Simulation summary

According to HSEsol, ordered Zr₂Se₀.₅S₀.₅ in C2/m has a cell volume per atom of 20 A^3/atom.

According to PET-OMat-S (machine-learned potential), NbFeF₆ in Fm3̄m ((001) plane strained biaxially by +0.5%) has a cell volume per atom of 17 A^3/atom. In experiments on unstrained NbFeF6 (R-3), the volume is 14.92 Å³/atom (diffraction).

According to PBEsol, AlCuNi₂ in I4/mmm ((001) plane strained biaxially by -1%) has a lowest optical phonon frequency at Γ (imaginary shown as negative) of 199.4 cm⁻¹.

At the rVV10 level, SiTe2 in P21/c shows a cell volume per atom of 34 A^3/atom.

At the r²SCAN+SOC level, CuSr in R3̄m (-2% uniaxial strain parallel to [0001]) shows a density of states N(E) averaged over approximately E_F ± 0.2 eV of 0.538 states/eV per atom, a ⟨v_F⟩ of 5.132 10⁵ m/s, a strain-induced change in total energy of 1.429 meV/atom and a σ (uniaxial, tension positive) of -0.704 GPa.

At the HSE06 level, β-TeO₃ (remark: doubtful: it includes the strain energy of another functional's geometry) shows a formation energy from the elements of -0.9 eV atom⁻¹. Measurements on it find a formation enthalpy of -348 kJ/mol, or -0.902 eV/atom (298 K).

At the LDA level, Ta2NbSb in P42/mmc shows a formation energy from the elements of -0.2 eV atom⁻¹.

At the LDA level, BAl₄As₄Sb in I4̄m2 (+1.5% shear, axes [100] and [001]) shows a calculated electronic band gap of 0.4 eV.

According to r2SCAN, In₄GaP₂As₃ in Imm2 ((001) in-plane biaxial strain of +3%, no out-of-plane cell relaxation) has a lowest optical phonon frequency at Γ (imaginary shown as negative) of 48.79 cm⁻¹.

According to HSE06, SnCuPd₂ in I4/mmm ((010) in-plane biaxial strain of -4.5%, no out-of-plane cell relaxation) has a lowest optical phonon frequency at Γ (imaginary shown as negative) of 125.6 cm⁻¹.

At the PET-OMat-S (machine-learned potential) level, CuAu-I Ga₀.₅Al₀.₅As (at p = 1 GPa) shows a cell volume per atom of 23 A^3/atom.

According to LDA, CoTiSi in P4/nmm (at p = 15 GPa) has a density of states N(E) averaged over approximately E_F ± 0.2 eV of 0.796 states/eV per atom.